1. Cd₂CaAs₂ (space group P3̄m1), on the lattice of CaZn2As2: DFT (PBE) computed band gap 0.46 eV
2. C (space group Fd-3m), at 12 GPa: DFT (PBE) computed band gap 4.20 eV; vs experiment: C (diamond, Fd-3m): band gap = 5.47 eV (undoped)
3. BN (space group F-43m), -3% uniaxial strain along [110]: GW (G0W0 from PBE) computed band gap 5.77 eV; vs experiment: unstrained BN (zincblende, F-43m): band gap = 6.4 eV (300 K)
4. AlSrSiH (space group P3m1), -0.75% biaxial strain in the (0001) plane: PBE0@PBE computed band gap 1.66 eV; vs experiment: unstrained AlSrSiH (P3m1): band gap = 0.63 eV (powder, optical absorption)
5. CuAu-I AlGaAs₂, -0.8% uniaxial strain along [001]: HSE06@PBE computed band gap 1.75 eV
6. AlBN₂ (space group P4̄m2): HSE06@PBE computed band gap 4.44 eV
7. zinc-blende beryllium sulfide (space group F4̄3m): GW (G0W0 from PBE) computed band gap 4.38 eV; vs experiment: band gap = 5.5 eV
8. ZnO (zinc oxide) (space group F4̄3m), at 3 GPa: GW (G0W0 from PBE) computed band gap 1.87 eV; vs experiment: ZnO (zinc blende, F-43m) at ambient pressure: band gap = 3.27 eV
9. bcc lithium, started as bcc: DFT (LDA) computed band gap 0.00 eV; vs experiment: band gap = 0 eV (bcc, a metal, no gap)
10. ZrHf₂C₃ (space group P3̄m1): optB88-vdW computed band gap 0.00 eV
11. Sr₃NBi (space group Pm3̄m): HSE06@PBE computed band gap 1.13 eV; vs experiment: band gap = 0.89 eV (powder, diffuse reflectance)
12. LiF (lithium fluoride) (space group Fm3̄m), at 5 GPa: GW (G0W0 from PBE) computed band gap 14.21 eV; vs experiment: LiF (rock salt, Fm-3m) at ambient pressure: band gap = 13.7 eV (mostly low-temperature values)
13. zinc-blende GaP (space group F-43m), -1.5% biaxial strain in the (001) plane: GW (G0W0 from PBE) computed band gap 1.90 eV; vs experiment: unstrained GaP (F-43m): band gap = 2.26 eV (approximate)
14. beta-cristobalite SiO2 (space group I-42d), +3% biaxial strain in the (001) plane: DFT (r2SCAN) computed band gap 6.34 eV; vs experiment: unstrained SiO2 (phase not stated): band gap = 9.0 eV (300 K)
15. ZnAg₂Zr (space group Fm3̄m), on the lattice of ZrCu2Zn: DFT (PBEsol) computed band gap 0.00 eV
16. BaSb₂O₆ (barium antimonate) (space group P3̄1m): MS2 computed band gap 3.41 eV
17. CaBr₂ (calcium bromide) (space group Fm3̄m): DFT (r2SCAN) computed band gap 4.36 eV
18. rhombohedral perovskite lanthanum aluminate, +1% biaxial strain in the (0001) plane: PBE+D3(BJ) computed band gap 3.99 eV; vs experiment: unstrained LaAlO3 (perovskite, R-3c): band gap = 5.6 eV
19. In₂ScYN₄ (space group R3m): hybrid DFT (HSE06) computed band gap 2.19 eV
20. rock-salt CaS (space group Fm-3m): GW (G0W0 from PBE) computed band gap 4.08 eV; vs experiment: band gap = 4.43 eV (NaCl type, single crystal, 2 K, indirect, X conduction band to Gamma valence band)
21. TiN (space group Fm-3m), on the lattice of HfN: RPBE computed band gap 0.00 eV; vs experiment: unstrained TiN (rock-salt (B1), Fm-3m): band gap = 0 eV (a metal, no gap)
22. full-Heusler Pd₂LiSi: DFT (LDA) computed band gap 0.00 eV
23. zinc-blende ZnS (space group F-43m), at 4.5 GPa: PBE0@PBE computed band gap 4.41 eV; vs experiment: ZnS (sphalerite, F-43m) at ambient pressure: band gap = 3.6 eV
24. ZB gallium arsenide, +4.5% biaxial strain in the (001) plane, other dimensions held: DFT (PBE) computed band gap 0.00 eV; vs experiment: unstrained GaAs (cubic, F-43m): band gap = 1.42 eV (direct)